Computed values

crystal  space group  system  functional  remark  result  experiment
hexagonal ZnTe  P6₃mc, no. 186  +2% (112̄0) biaxial strain  HSE06  -  strain perpendicular to the (112̄0) plane -1.311 %  -
calcium tin oxide (Ca₂Sn₃O₈)  C2/m, no. 12  under uniaxial strain of +1% in the [010] direction  HSE06  -  calculated E_gap 4.28 eV  -
gold copper gallium oxide (AuCuGa₂O₄)  P6̄m2, no. 187  under 4 GPa  HSE06  -  calculated E_gap 1.51 eV  -
rubidium cadmium phosphide (Rb₄CdP₂)  R3̄m, no. 166  -  PBEsol  -  calculated lowest direct bandgap 0.851 eV  -
aluminum gallium antimonide (AlGa₃Sb₄)  P4̄3m, no. 215  -  HSE06  doubtful: it includes the strain energy of another functional's geometry  formation energy referenced to the F4̄3m phases of GaSb and AlSb 1.463 meV/atom  -
VIrCo  P63/mmc  +0.75% biaxial strain in the (0001) plane  HSE06  -  density of states N(E) averaged over approximately EF ± 0.2 eV 0.433 states/eV per atom; strain energy per atom 2.671 meV/atom; half-trace of the in-plane stress tensor (compression negative) 4.925 GPa  -
MgAg₂Sn intermetallic  P4/mmm, no. 123  -  LDA  -  V/N 18.2 Å3/atom  -
chalcopyrite CdSiAs2  I-42d  -  r2SCAN  without LO-TO splitting  highest optical phonon frequency at Γ 385 cm⁻¹  -
Ni₆Ga₄AlSn intermetallic  I4/mmm, no. 139  -  PBEsol  -  formation energy from the elements -0.39 eV/atom  -
MoSi₅C₆  P3m1, no. 156  -  PBEsol  -  elastic stiffness coefficient c33 509.6 GPa; elastic stiffness coefficient c44 117.0 GPa; Poisson's ratio from the Hill-averaged bulk and shear moduli 0.225; speed of sound (longitudinal, polycrystalline) 10.31 km s⁻¹; speed of sound (shear waves, polycrystal) 6.138 km s⁻¹; ΘD (elastic) 917.8 K  -
Zr2Pt2GaSb  I-42d  at 1 GPa  PBEsol  without LO-TO splitting  highest optical phonon frequency at Γ 238 cm⁻¹  -
Ti₂Hf₂CN₃  P3̄m1, no. 164  -  HSE06  -  calculated E_gap 0.00 eV  -
cesium potassium indium chloride (CsKIn₂Cl₆)  R3, no. 146  -  PBEsol  -  static relative permittivity 11.9  -
Hf2RhAu3  P4mm  -  TM  -  density of states N(E) averaged over approximately EF ± 0.2 eV 0.466 states/eV per atom  -
1T-PdSe₂  -  -  HSE06  -  V/N 20.4 Å3/atom  PdSe2 (Pbca): volume = 21.20 Å³/atom (diffraction)
YZnGa  P63mc  -  HSE12  without LO-TO splitting  highest optical phonon frequency at Γ 216 cm⁻¹  -
indium aluminum arsenide (InAl₂As₃)  Imm2, no. 44  under 2 GPa  r2SCAN  -  V/N 23.9 Å3/atom  -
Mg3Sc3Au2  P-62m  on the lattice of Mg3Sc3Rh2  optB88-vdW  -  density of states N(E) averaged over approximately EF ± 0.2 eV 0.795 states/eV per atom  -
PtAg₃ intermetallic  Pm3̄m, no. 221  under uniaxial strain of +2% in the [111] direction  r2SCAN  -  density of states N(E) averaged over approximately EF ± 0.2 eV 0.279 states/eV per atom; avg. Fermi velocity vF 9.936 10⁵ m/s; strain energy per atom 3.063 meV/atom; tension-positive uniaxial stress 2.931 GPa  -
tantalum niobium germanide (Ta₂NbGe₆)  C222, no. 21  -  HSE06  -  density of states N(E) averaged over approximately EF ± 0.2 eV 0.332 states/eV per atom  -
Ta3MoCo2  Fmm2  -  r2SCAN  -  resistivity ρ at 300 K 59.0 μΩ·cm  -
BaIrNiCu  R3m  -  PBEsol  -  calculated E_gap 0.00 eV  -
tin telluride (Sn₂Te₃)  P3̄m1, no. 164  -  r²SCAN+rVV10  without LO-TO splitting  highest optical phonon frequency at Γ 171 cm⁻¹  -
Ta₂W₂Re intermetallic  I4mm, no. 107  -  r²SCAN+SOC  -  density of states N(E) averaged over approximately EF ± 0.2 eV 0.337 states/eV per atom  -
lanthanum aluminum silicide (La₂AlSi₂)  Immm, no. 71  in the La₂InSi₂ lattice  vdW-DF-cx  -  density of states N(E) averaged over approximately EF ± 0.2 eV 0.774 states/eV per atom  -
Ta₂CSe₂  R3̄m, no. 166  -  r²SCAN+D3(BJ)  -  density 10.21 g/cm3; average nearest-neighbor distance 2.383 Å; unit-cell edge length a 3.319 Å; lattice parameter c 27.18 Å; mean bond length between the Ta site and its 3 nearest neighbours 2.234 Å  -
In₂GeTe  I4̄2d, no. 122  +1.6% (001) biaxial strain  HISS  -  calculated lowest direct bandgap 0.692 eV; strain energy per atom 3.443 meV/atom; half-trace of the in-plane stress tensor (compression negative) 1.053 GPa  -
scandium aluminum nitride (ScAl₂N₃)  I4̄m2, no. 119  +2% strain along the [001] axis, no transverse cell relaxation  r2SCAN  -  average nearest-neighbor distance 1.955 Å; minimum first-shell coordination distance d_min of Al 1.928 Å; longest center-to-vertex distance in the Al coordination polyhedron 1.930 Å  -
In₆P₅Sb  C222, no. 21  -  r2SCAN  -  minimum optical phonon frequency ω_min at the Γ point (imaginary modes negative) 53.75 cm⁻¹; average lattice thermal conductivity at room temperature 19.95 W/(m K); orientation-averaged phonon thermal conductivity at room temperature for isotopically pure material 20.07 W/(m K)  -
Fr4ZnAs2  R-3m  on the lattice of Fr4ZnP2  HSE06  -  average nearest-neighbor distance 3.086 Å; average first-shell bond length around the As site 2.297 Å  -
lutetium rubidium oxide (LuRbO₂)  R3̄m, no. 166  -  HSE06  -  calculated E_gap 2.01 eV  -
cesium potassium rubidium telluride (CsKRb₂Te₂)  P3̄m1, no. 164  -  PET-OMAD-S+D3(BJ) (machine-learned potential)  -  V/N 37.7 Å3/atom  -